First-principles data

* BaSb<sub>2</sub>O<sub>6</sub> (space group Fddd): DFT (r2SCAN) electron density of states mass 0.43 m_e, effective density of conduction states at 300 K 7.1e+18 per cm³, distance to the next conduction band 1.48 eV, hole mass 3.1 m_e, hole density of states mass 4.4 m_e, effective density of valence states at 300 K 2.3e+20 per cm³
* NbTiCa<sub>2</sub>O<sub>6</sub> (space group P2<sub>1</sub>/m): r2SCAN+U electron density of states mass 2.2 m_e, effective density of conduction states at 300 K 8.1e+19 per cm³, distance to the next conduction band of its spin 0.08 eV, hole mass 4.6 m_e, hole density of states mass 8.0 m_e, effective density of valence states at 300 K 5.7e+20 per cm³
* CsSbF<sub>6</sub> (space group R-3), Sb-121 Moessbauer spectrometry: DFT (r2SCAN) isomer shift against InSb (Sb) 9.97 mm/s, quadrupole coupling (Sb) 0.58 mm/s, field gradient Vzz (Sb) -1.33 ×10²¹ V/m², field gradient's asymmetry (Sb) 0.00
* AlAu<sub>3</sub>Ca<sub>4</sub> (space group Pmm2): DFT (r2SCAN) states at the Fermi level 0.64 per eV per atom
* Cu<sub>4</sub>Mg<sub>2</sub>Ca<sub>3</sub> (space group C2/m): DFT (r2SCAN) states at the Fermi level 0.51 per eV per atom
* TiPtSi (space group Pnma): DFT (r2SCAN) plasma frequency 1.10 eV, rms Fermi velocity 2.28 ×10⁵ m/s, resistivity times mean free path 97.7 ×10⁻¹⁶ Ω m², lowest plasma frequency 0.92 eV, highest plasma frequency 1.24 eV, resistivity times mean free path along best axis 78.7 ×10⁻¹⁶ Ω m²
* Ga<sub>9</sub>ZnSc<sub>2</sub> (space group P4/mmm): DFT (r2SCAN) unscreened plasma energy of free electrons 6.20 eV, least unscreened plasma energy over polarisations 5.75 eV, lowest plasmon 14.31 eV, plasmonic quality −ε1/ε2 at 633 nm 0.83, sunlight absorbed by an opaque piece 22 %, daylight through a 10 nm film 10 %
* KYP2O7 (space group Cmcm): DFT (r2SCAN) gap slope with pressure 86.4 meV/GPa, calculated gap slope with log volume -3.36 eV, calculated least direct gap slope with log volume -3.36 eV, hydrostatic bulk modulus 38.8 GPa
* In<sub>2</sub>Zn<sub>4</sub>O<sub>7</sub> (space group P6<sub>3</sub>/mmc): DFT (r2SCAN) distance to the next valence band 0.00 eV
* C<sub>36</sub>H<sub>29</sub>N<sub>3</sub>O<sub>8</sub> (space group P1): r2SCAN+rVV10 mean Bader charge (C) 0.31 e, mean Bader charge (H) 0.07 e, mean Bader charge (O) -1.19 e, mean Bader charge (N) -1.27 e
* BaPtBi3 (space group Pmn21): r2SCAN+rVV10 reflectance (450 nm) 51 %, reflectance (550 nm) 51 %, reflectance (633 nm) 51 %, reflectance (650 nm) 51 %
* La5ScAg4 (space group P4/mmm): DFT (r2SCAN) colour CIELAB (L*) 78, colour CIELAB (a*) -4, colour CIELAB (b*) 4, colour CIELAB (C*) 6
* CH<sub>6</sub>MnN<sub>10</sub> (space group P2<sub>1</sub>/c): r2SCAN+rVV10 elastic constant (C46) -1.8 GPa
* TaTi<sub>2</sub>Se<sub>6</sub> (space group P-31m): r2SCAN+rVV10 shear modulus 28.0 GPa, Young's modulus 68.1 GPa, Poisson ratio 0.21, density 6.26 g/cm³, hydrostatic bulk modulus 33.6 GPa, universal anisotropy index 2.8
* AgZnAl (space group P3m1): DFT (r2SCAN) shear modulus 24.5 GPa, Young's modulus 67.9 GPa, Poisson ratio 0.38, density 7.00 g/cm³, hydrostatic bulk modulus 96.7 GPa, universal anisotropy index 2.7
* AlMgIO<sub>6</sub> (space group P-31c): DFT (r2SCAN) mean Bader basin volume (Mg) 5.1 Å³, mean Bader basin volume (Al) 3.1 Å³, mean Bader basin volume (I) 8.2 Å³, mean Bader basin volume (O) 13.1 Å³
* K<sub>2</sub>Cs<sub>2</sub>B<sub>10</sub>O<sub>17</sub> (space group C2/c): DFT (r2SCAN) energy above hull 1 meV/atom, cohesive energy 6.24 eV/atom, density 2.89 g/cm³
* PtIrTaTi (space group I-4m2): DFT (r2SCAN) (remark: metallic, and in good metals electrons carry most of the heat) bulk over shear modulus 2.45, longitudinal sound speed 4.85 km/s, transverse sound speed 2.49 km/s, mean sound speed 2.79 km/s, Debye temperature 333 K, minimum lattice thermal conductivity 0.88 W/(m K)
* Cr<sub>2</sub>NiPbO<sub>8</sub> (space group P-3m1): r2SCAN+U electrons per atom (filled shells, Pb 6s) 1.9, band centre from the valence band top (filled shells, Pb 6s) -5.18 eV, electrons per atom (filled shells, Pb 6p) 0.7, band centre from the valence band top (filled shells, Pb 6p) -3.31 eV, electrons per atom (filled shells, Ni 3d) 8.1, band centre from the valence band top (filled shells, Ni 3d) -2.26 eV
* Nb<sub>3</sub>ScMg<sub>2</sub>N<sub>6</sub> (space group C2/m): DFT (r2SCAN) shear modulus 144 GPa, Young's modulus 359 GPa, Poisson ratio 0.25, density 5.97 g/cm³, hydrostatic bulk modulus 238 GPa, universal anisotropy index 0.31
* SnCaS<sub>3</sub> (space group P2<sub>1</sub>/c): r2SCAN+rVV10 energy of formation -1.20 eV/atom
* Ni<sub>3</sub>Mn (space group Pmmm): DFT (r2SCAN) volume 11.3 Å³/atom; vs measured: Ni3Mn (Pm-3m): volume = 11.60 Å³/atom (diffraction)
* MoIBr<sub>3</sub> (space group C2/m): hybrid DFT (HSE06) calculated band gap 0.33 eV
* FeRhSbO6 (space group P-31c): r2SCAN+U field gradient Vzz (Fe) -1.10 ×10²¹ V/m², field gradient's asymmetry (Fe) 0.00, field gradient Vzz (Rh) 9.67 ×10²¹ V/m², field gradient's asymmetry (Rh) 0.00, field gradient Vzz (Sb) 5.19 ×10²¹ V/m², field gradient's asymmetry (Sb) 0.00
* CuCs<sub>2</sub>F<sub>4</sub> (space group I4/mmm): DFT (r2SCAN) net moment 0.14 μB/atom
* In<sub>5</sub>ZnLa (space group P4/mmm): DFT (r2SCAN) unscreened plasma energy of free electrons 5.75 eV, least unscreened plasma energy over polarisations 5.59 eV, lowest plasmon 11.60 eV, plasmonic quality −ε1/ε2 at 633 nm 0.83, sunlight absorbed by an opaque piece 24 %, daylight through a 10 nm film 23 %
* ZrCuTlSe<sub>2</sub>S (space group Cmcm): DFT (r2SCAN) gap slope with pressure -7.9 meV/GPa, calculated gap slope with log volume 0.33 eV, calculated least direct gap slope with log volume 0.33 eV, hydrostatic bulk modulus 41.6 GPa
* NiNbTi (space group Ima2): DFT (r2SCAN) interband ε2 (3 eV) 17, interband ε2 (5 eV) 9.4
* Al<sub>3</sub>RuBa (space group Pm-3m): DFT (r2SCAN) states at the Fermi level 0.37 per eV per atom
* AlPdHf (space group Pnma): DFT (r2SCAN) electrons per atom (filled shells, Hf 5d) 2.9, band centre from the Fermi level (filled shells, Hf 5d) -2.38 eV, electrons per atom (filled shells, Pd 4d) 9.2, band centre from the Fermi level (filled shells, Pd 4d) -4.30 eV, electrons per atom (filled shells, Al 3p) 2.4, band centre from the Fermi level (filled shells, Al 3p) -3.05 eV
* LiBa2AlO4 (space group P21/m): hybrid DFT (HSE06) calculated least direct gap 5.31 eV, calculated band gap with spin-orbit coupling 5.20 eV
* K8I3BrCl4 (space group R-3m): hybrid DFT (HSE06) calculated band gap with spin-orbit coupling 4.72 eV